When I6K2LaTl [R3] is calculated with PET-OMAD-S (machine-learned potential) (remark: without LO-TO splitting), the highest optical phonon frequency at Γ is 112 1/cm.
When Ti5MoN6 [P-3m1] is calculated with DFT-PBEsol (remark: without LO-TO splitting), the highest optical phonon frequency at Γ is 604 1/cm.
We ran DFT-r2SCAN on Ta5Mo [P4/mmm] (remark: without LO-TO splitting) and found that its highest optical phonon frequency at Γ is 208 1/cm.
When Cd2HgS2Se [Imm2] is calculated with DFT-r2SCAN (remark: without LO-TO splitting), the highest optical phonon frequency at Γ is 278 1/cm.
When beta-mercury(II) sulfide [F-43m] (+1% [001] uniaxial strain) is calculated with PBEsol+D3 (remark: doubtful: the differences between the cells may be largely numerical noise or rounding; without LO-TO splitting), the highest optical phonon frequency at Γ is 221 1/cm. Experimentally, HgS (F-43m) has a highest zone-centre phonon of 177 cm⁻¹ (film, optical spectra).
We ran HISS on Pt2RhSc [P4/mmm] (remark: without LO-TO splitting) and found that its highest optical phonon frequency at Γ is 252 1/cm.
When ordered Ge0.6Sn0.4Se0.2Te0.8 [I4mm] is calculated with PET-OMAD-S (machine-learned potential) (remark: without LO-TO splitting), the highest optical phonon frequency at Γ is 160 1/cm.
When As2Na2Th [P-3m1] ((11-20) plane strained biaxially by +2.4%, remaining dimensions unchanged) is calculated with DFT-PBEsol (remark: without LO-TO splitting), the highest optical phonon frequency at Γ is 185 1/cm.